DFT results

Calculations on cubic SiSn in Fm$\bar{3}$m (-0.75% biaxial strain in the (001) plane) with DFT-PBE (remark: without LO-TO splitting) yield a highest-frequency Γ mode without LO–TO splitting of 196 cm⁻¹.
With DFT-PBE, we obtain for pyrite-type iron ditelluride (remark: without LO-TO splitting) a highest-frequency Γ mode without LO–TO splitting of 240 cm⁻¹.
With CHGNet 0.3.0 (machine-learned potential), we obtain for B2 MgAg (remark: without LO-TO splitting) a highest-frequency Γ mode without LO–TO splitting of 163 cm⁻¹.
Calculations on tetragonal Os-Pt-Ni compound OsPt$_2$Ni in P4/mmm with PET-OMat-S (machine-learned potential) (remark: without LO-TO splitting) yield a highest-frequency Γ mode without LO–TO splitting of 201 cm⁻¹.
Calculations on rhombohedral indium aluminum oxide InAl$_3$O$_6$ in R3 with DFT-PBEsol (remark: without LO-TO splitting) yield a highest-frequency Γ mode without LO–TO splitting of 702 cm⁻¹.
Calculations on tetragonal barium hafnium lead oxide Ba$_2$HfPbO$_6$ in P4/mmm (+2% biaxial strain in the (001) plane) with DFT-PBE (remark: without LO-TO splitting) yield a highest-frequency Γ mode without LO–TO splitting of 687 cm⁻¹.
Calculations on CuAg in Pm-3m with PET-OMat-S (machine-learned potential) (remark: without LO-TO splitting) yield a highest-frequency Γ mode without LO–TO splitting of 183 cm⁻¹.
With DFT-PBE, we obtain for orthorhombic tantalum tungsten nitride TaWN$_2$ in Pmm2 (+3% biaxial strain in the (010) plane, other dimensions held) (remark: without LO-TO splitting) a highest-frequency Γ mode without LO–TO splitting of 530 cm⁻¹.
Measurements on unstrained BP (zinc blende, F-43m) find a highest zone-centre phonon of 794 cm⁻¹ (300 K, Raman scattering). With SCAN, we obtain for wurtzite boron phosphide (-0.5% biaxial strain in the (0001) plane) (remark: without LO-TO splitting) a highest-frequency Γ mode without LO–TO splitting of 834 cm⁻¹.
Calculations on hexagonal CoSe (cobalt(II) selenide) in P6$_3$/mmc with DFT-PBEsol (remark: without LO-TO splitting) yield a highest-frequency Γ mode without LO–TO splitting of 255 cm⁻¹.
With DFT-PBEsol, we obtain for a 2D slab of PdTe$_2$ (palladium ditelluride) (+1% biaxial strain in its plane) (remark: without LO-TO splitting) a highest-frequency Γ mode without LO–TO splitting of 223 cm⁻¹.
With DFT-PBE, we obtain for tetragonal lithium lanthanum molybdenum oxide LiLaMo$_2$O$_8$ in I$\bar{4}$ (remark: without LO-TO splitting) a highest-frequency Γ mode without LO–TO splitting of 871 cm⁻¹.